Calculated properties

CsMnBiCl6 (P312); HSE06; computed largest energy gap near the Fermi level 4.796 eV; computed E_LUMO − E_HOMO 4.796 eV; largest single-site spin moment (m_max) 4.636 Bohr magnetons
Ga2S2Te (I41md), calcium dopant on a gallium site, 4.17% Ca doping; B3LYP; computed largest energy gap near the Fermi level 1.684 eV; computed E_LUMO − E_HOMO 1.515 eV; total spin moment ms of the cell 1 Bohr magnetons; largest single-site spin moment (m_max) 0.377 Bohr magnetons
Cs3CuF6 (P-1), neutral Cs vacancy (8-fold site), 30-atom cell; DD-r2SCANH; computed largest energy gap near the Fermi level 2.838 eV; computed E_LUMO − E_HOMO 1.974 eV; total spin moment ms of the cell 5 Bohr magnetons; largest single-site spin moment (m_max) 1.440 Bohr magnetons
In2Ga3P4Sb (Cm); HSE06; computed largest energy gap near the Fermi level 0.362 eV; computed E_LUMO − E_HOMO 0.362 eV
Zr2TiGeO8 (Cmm2); WC; computed largest energy gap near the Fermi level 1.992 eV; computed E_LUMO − E_HOMO 1.992 eV
Ba3Sb2P (P-62m); LC-ωPBE; computed largest energy gap near the Fermi level 5.196 eV; computed E_LUMO − E_HOMO 5.196 eV
InGa5S6 (P3m1), aluminum dopant on an indium site, 1-in-4 replacement; HSE06+D3(BJ); computed largest energy gap near the Fermi level 2.143 eV; computed E_LUMO − E_HOMO 2.143 eV
Rb3BAs2 (C2/c), Ga substituting for B, 12.5% Ga; PBEsol; computed largest energy gap near the Fermi level 1.310 eV; computed E_LUMO − E_HOMO 1.310 eV
akimotoite (MgSiO3) (R-3); DD-r2SCANH; computed largest energy gap near the Fermi level 10.29 eV; computed E_LUMO − E_HOMO 10.29 eV; vs experiment: MgSiO3 (enstatite, Pbca): band gap = 8.8 eV (300 K, normal-incidence specular reflectance)
melilite-type K2CoV2O7, neutral interstitial copper atom, 24 atoms per supercell; DSH (remark: doubtful); computed largest energy gap near the Fermi level 3.498 eV
Ga5Al3As8 (P-4m2); HSE06; computed largest energy gap near the Fermi level 1.860 eV; computed E_LUMO − E_HOMO 1.860 eV
Ga6P4AsSb (Pm), neutral Sb-on-P antisite (site 1 of 4), 24-atom cell; r²SCAN; computed largest energy gap near the Fermi level 0.686 eV; computed E_LUMO − E_HOMO 0.686 eV
HfPtS2Se2 (P-3m1); HSE06; computed largest energy gap near the Fermi level 0.954 eV; computed E_LUMO − E_HOMO 0.954 eV
LuCuO2 (P63/mmc), titanium dopant on a lutetium site, 1-in-8 replacement; HSE06 (remark: doubtful); computed largest energy gap near the Fermi level 2.779 eV
RbCaBrI2 (P21/m); HISS; computed largest energy gap near the Fermi level 5.342 eV; computed E_LUMO − E_HOMO 5.342 eV
Zr2Pd2InSb (I-42d), cobalt dopant on a palladium site, 1-in-8 replacement; PBEsol+U; computed largest energy gap near the Fermi level 0.523 eV; computed E_LUMO − E_HOMO 0.000 eV
Al2B6N5P3 (P3m1), selenium dopant on a phosphorus site (site 1 of 3), 8.33% Se doping; r²SCAN; computed largest energy gap near the Fermi level 0.447 eV; computed E_LUMO − E_HOMO 0.000 eV
HfGeN2O (Cm), antimony dopant on a nitrogen site (next to 2 Ge and 1 Hf), 1-in-14 replacement; HSE06; computed largest energy gap near the Fermi level 2.748 eV; computed E_LUMO − E_HOMO 2.748 eV
Na3Fe3Se6HO23 (P1); LDA+U; computed largest energy gap near the Fermi level 1.271 eV; computed E_LUMO − E_HOMO 0.086 eV
CdHgTe2, zinc dopant on a mercury site in a sheet, 1-in-8 replacement; HSE06; computed largest energy gap near the Fermi level 2.424 eV; computed E_LUMO − E_HOMO 2.424 eV
Ge2Bi2STe4 (R3m); HSE06; computed largest energy gap near the Fermi level 0.911 eV; computed E_LUMO − E_HOMO 0.911 eV
CdCN2 (R-3m), manganese dopant on a cadmium site, 25% Mn doping; mBJ; computed largest energy gap near the Fermi level 2.628 eV; computed E_LUMO − E_HOMO 2.628 eV
Sr6Sn2O (P21/c), neutral strontium vacancy (site 3 of 3), 36 atoms per supercell; HSE06; computed largest energy gap near the Fermi level 0.209 eV; computed E_LUMO − E_HOMO 0.209 eV; largest single-site spin moment (m_max) 0.032 Bohr magnetons
BaPdI4O12 (P1), fluorine dopant on an oxygen site (site 4 of 12), 4.17% F doping; PBEsol (remark: doubtful); computed largest energy gap near the Fermi level 1.061 eV; vs experiment: undoped BaPdI4O12 (P1): band gap = 1.97 eV (UV-vis diffuse reflectance)